| compound | space group | case | theory | V/N [Å^3/atom] | observed |
|---|---|---|---|---|---|
| NbRuNiCu | Pmmm | - | GGA-PBEsol | 13.0 | - |
| Hf4RhAg | P4/mmm | - | MACE-MPA-0 (machine-learned potential) | 19.7 | - |
| NbCo2Cu | Immm | - | GGA-PBEsol | 12.0 | - |
| Nb2O5 | C2/m | -0.8% uniaxial strain along [100] | r²SCAN | 17.2 | unstrained Nb2O5 (C2/m): volume = 14.64 Å³/atom (diffraction) |